First-principles data

Calculations on the (10-10) surface of lonsdaleite (C) [P63/mmc] (17.4 Å film, hydrogen-capped) with PBE0@PBE yield a calculated lowest direct band-gap energy E$_{dir}$ of 3.224 eV. Experiment gives bulk C (diamond, Fd-3m) a smallest direct gap of 7.4 eV (300 K). Calculations on the (100) surface of In5N4As [Imm2] (5.5 Å film) with r²SCAN yield a calculated lowest direct band-gap energy E$_{dir}$ of 0.725 eV. Calculations on the (11-20) surface plane of trigonal ordered Ga$_{0.5}$Al$_{0.5}$N [P3m1, trigonal] (4.7 Å film) with HSE06@PBE yield a calculated lowest direct band-gap energy E$_{dir}$ of 2.885 eV. Calculations on an isolated sheet of rhombohedral SnBiSbTe$_4$ [R3m, rhombohedral] (2 layers) with HSE03 yield a calculated lowest direct band-gap energy E$_{dir}$ of 0.602 eV. With HSE06@PBE, we obtain for the (100) surface plane of monoclinic Te$_8$Se [C2, monoclinic] (14.8 Å film) a calculated lowest direct band-gap energy E$_{dir}$ of 0.903 eV. Calculations on a sheet of epsilon-GaTe [P-6m2] (2 layers) with HSE yield a calculated lowest direct band-gap energy E$_{dir}$ of 1.901 eV. When GaTe (P63/mmc) is measured, the smallest direct gap is 1.45 eV (film, optical transmission). With PW91, we obtain for the (10-10) surface plane of trigonal InGa$_5$P$_3$As$_3$ [P31m, trigonal] (12.0 Å film) a calculated lowest direct band-gap energy E$_{dir}$ of 1.278 eV. Calculations on the (110) surface of zinc-blende InP [F-43m] (4.2 Å film) with PBE0@PBE yield a calculated lowest direct band-gap energy E$_{dir}$ of 3.216 eV. Measurements on bulk InP (zinc blende, F-43m) find a band gap of 1.34 eV (300 K).